Benchmark for tetragonal Lu2Ge2O7

### Lattice constant c
| source | value | notes |
|---|---|---|
| lab | 12.205 Å | - |
| lab | 12.225 Å | - |
| lab | 12.219 Å | diffraction |
| r²SCAN | 12.23 Å | calculated |

### Lattice constant a
| source | value | notes |
|---|---|---|
| lab | 6.728 Å | - |
| r²SCAN | 6.725 Å | calculated |

### Volume
| source | value | notes |
|---|---|---|
| lab | 12.57 Å³/atom | diffraction |
| MACE-MPA-0 (machine-learned potential) | 12.72 Å³/atom | calculated |
| GGA-PBEsol | 12.53 Å³/atom | calculated |
| r²SCAN | 12.58 Å³/atom | calculated |
| r²SCAN+D3(BJ)-ATM | 12.5 Å³/atom | calculated |